Hf2GeN (space group P6_3/mmc) (+1.2% biaxial strain in the (0001) plane) was studied in r2SCAN-L (remark: doubtful), where its strain energy equals 1.907 meV atom⁻¹.
Y4SiGe3 (space group Cm) was studied in DFT-r2SCAN, where its average distance between Si and its 2 nearest neighbours equals 2.592 Å and its average distance between Ge and its 2 nearest neighbours equals 2.650 Å.
Within DFT-PBEsol, AgCrSe4 (space group P2/m) is found to have an enthalpy of formation of -0.2 eV per atom.
Within BEEF-vdW, WY6O12 (space group R-3) is found to have a V/N of 14 A^3/atom. Measurements on WY6O12 (R-3) find a volume of 13.48 Å³/atom (diffraction).
Li2GeO3 (space group Cc) was studied in DFT-PBEsol, where its incompressibility equals 71 GPa.
Within DFT-HSE06, Ga2MgSc3 (space group P4/mmm) (on the lattice of Sc3ZnGa2) is found to have a frequency of the lowest Γ-point optical mode (negative values denote imaginary frequencies) of 115.4 cm⁻¹.
Within MACE-MPA-0 (machine-learned potential), aluminium monoxycarbide (space group P-4m2) is found to have a c44 of 113.8 GPa, a ν (Hill average) of 0.273, a polycrystalline longitudinal sound velocity of 9.928 km s⁻¹, a transverse acoustic velocity v_T in polycrystalline form of 5.545 km s⁻¹ and a Θ_D (elastic) of 819.5 K.
Al9Nb2Ti (space group Fmmm) was studied in PET-MAD-S 1.6 (machine-learned potential), where its transverse acoustic velocity v_T in polycrystalline form equals 4.744 km s⁻¹ and its Θ_D (elastic) equals 621.3 K.
Within DFT-PBEsol, Fe2MnGd2 (space group Immm) is found to have a polycrystalline longitudinal sound velocity of 4.041 km s⁻¹, a transverse acoustic velocity v_T in polycrystalline form of 1.901 km s⁻¹ and a Θ_D (elastic) of 247.8 K.
Within LAK, HfLa2MgO6 (space group R-3) is found to have a theoretical E_g (direct) of 5.336 eV.
Within DFT-PBEsol, InTaTiC (space group P-6m2) is found to have a density of states N(E) averaged over approximately E_F ± 0.2 eV of 0.331 states/eV per atom, a modulus of rigidity (Hill average) of 107.5 GPa, a Young's modulus (Voigt–Reuss–Hill average) of 265.7 GPa, a c11 of 315.6 GPa, a c12 of 101.3 GPa and a c13 of 97.27 GPa.
InSc2YN4 (space group Cmmm) was studied in DFT-r2SCAN, where its a-axis lattice constant equals 6.519 Å, its lattice parameter b equals 9.378 Å, its c lattice constant equals 3.301 Å, its ρ equals 5.755 g/cm^3, its average distance from each atom to its closest neighbor equals 2.315 Å and its shortest Sc nearest-neighbour distance equals 2.319 Å.
ZnHg2Cd2Se5 (space group R3m) was studied in r2SCAN+D3(BJ)-ATM+SOC (remark: doubtful: the gap is so narrow that the bands may be crossed or inverted), where its theoretical energy gap equals 0.1 eV.
Within MACE-MPA-0 (machine-learned potential), PtZrGe (space group F-43m) (at 4.5 GPa) is found to have a V/N of 19 A^3/atom. As measured, PtZrGe (Pnma) at ambient pressure has a volume of 16.91 Å³/atom (295 K, diffraction).
Within DFT-PBEsol, SnMgTe2 (space group R-3m) is found to have a frequency of the lowest Γ-point optical mode (negative values denote imaginary frequencies) of 49.08 cm⁻¹.
Within DFT-PBEsol, AgSeO4 (space group P-1) (on the lattice of AgSO4) is found to have a density of states N(E) averaged over approximately E_F ± 0.4 eV of 0.343 states/eV per atom.